First-principles data

BaCu$_{2}$S$_{2}$ in P$\bar{3}$m1 by mBEEF => volume per atom 20.3 Å³ per atom [observed: BaCu2S2 (Pnma): volume = 19.51 Å³/atom (diffraction)]
MgAg$_{2}$SnSe$_{4}$ in I$\bar{4}$2m by AM05 (remark: doubtful: it includes the strain energy of another functional's geometry) => formation energy from the elements -0.45 eV/atom